Simulation summary

With r2SCAN+SOC, we obtain for PdTe2 (Pa-3) a theoretical VBM–CBM gap of 0.00 eV. In experiments on PdTe2 (P-3m1), the band gap is 0 eV (a metal, no gap). With PBEsol, we obtain for Ge7SeTe6 (R3, #146) (-2.4% biaxial strain parallel to (0001)) (remark: doubtful: the gap is so narrow that the bands may be crossed or inverted) a theoretical VBM–CBM gap of 0.13 eV.